Calculated properties

| formula | symmetry | case | functional | mean atomic volume [A^3/atom] | expt. |
|---|---|---|---|---|---|
| tetragonal intermetallic Ti₂Ru₃Al₃ | P4̄m2, #115 | (100)-plane biaxial strain: +0.8% | PET-OMat-S (machine-learned potential) | 14.7 | - |
| InBGaAl2P5 | R3m | - | GFN1-xTB (tight binding) | 20.7 | - |
| orthorhombic ordered PtGe₀.₂₅Si₀.₇₅ | Cmc2₁, #36 | (001)-plane biaxial strain: +0.5% | DFT (PBEsol) | 15.4 | - |
| trigonal MgPbSeTe | P3m1, #156 | at p = 4.5 GPa | DFT-LDA | 29.8 | - |
| monoclinic PdPt₃Ge₂Si₂ | Pm, #6 | - | DFT (r2SCAN) | 15.7 | - |
| NaRh3Cr2O8 | R3m | - | PBE+U | 11.8 | - |
| cubic NaBiNb₂O₆ (sodium bismuth niobium oxide) | Fm3̄m, #225 | - | DFT (r2SCAN) | 12.9 | - |
| Ca3MnO4 | C2/m | +0.5% biaxial strain in the (010) plane | LDA+U | 12.5 | - |
| Nb2W2Se7Te | Cm | +1.5% biaxial strain in the (100) plane | DFT-LDA | 21.4 | - |
| trigonal Sc₂CaSi₂O₈ | P3̄c1, #165 | (0001)-plane biaxial strain: -2.4% | PET-OMat-S (machine-learned potential) | 14.5 | - |
| Zn2SO4 | P2/c | -0.75% biaxial strain in the (001) plane | PBE+D3(BJ) | 14.0 | - |
| tetragonal ordered Ge₀.₇₅Sn₀.₂₅ | P4̄m2, #115 | - | TPSS | 26.7 | - |
| tetragonal ScHf₂TaO₈ (scandium hafnium tantalum oxide) | I4̄, #82 | - | DFT (PBEsol) | 10.7 | - |
| monoclinic ordered Ta₀.₂₅Nb₀.₇₅C | C2/m, #12 | at p = 1.5 GPa | DFT (r2SCAN) | 11.2 | - |
| monoclinic ordered MgS₀.₇₅Te₀.₂₅ | Pm, #6 | uniaxially strained by +0.75% along [010] | DFT (PBEsol) | 24.8 | - |
| trigonal BiTe (bismuth telluride) | P3̄m1, #164 | (0001)-plane biaxial strain: -1.2% | PET-OMAD-S+D3(BJ) (machine-learned potential) | 31.4 | unstrained BiTe (P-3m1): volume 33.89 Å³/atom (diffraction) |
| rock-salt CdO | - | - | PET-MAD-S 1.6 (machine-learned potential) | 13.0 | volume 12.94 Å³/atom (diffraction) |
| monoclinic intermetallic Ni₃In₂Bi₂ | C2/m, #12 | - | DFT (r2SCAN) | 19.2 | - |
| trigonal intermetallic FeRhNi₂ | P3m1, #156 | - | RPBE | 12.5 | - |
| Mn | I4/mmm | - | DFT (PBE) | 11.5 | Mn (I-43m): volume 12.20 Å³/atom (diffraction) |
| GaAl2Sb3 | Cm | - | DFT (PBEsol) | 29.1 | - |
| 15R-ZnS | R3m, #160 | at p = 12 GPa | PBE+D3(BJ) | 17.2 | ZnS (15-layer polytype, R3m) at ambient pressure: volume 19.85 Å³/atom (diffraction) |
| Mg4SnSiO8 | P2/m | at 12 GPa | DFT (PBE) | 9.5 | - |
| monoclinic ordered Zr₀.₅Ti₀.₅H₂ | C2/m, #12 | (001)-plane biaxial strain: -3% | MACE-MPA-0 (machine-learned potential) | 8.1 | - |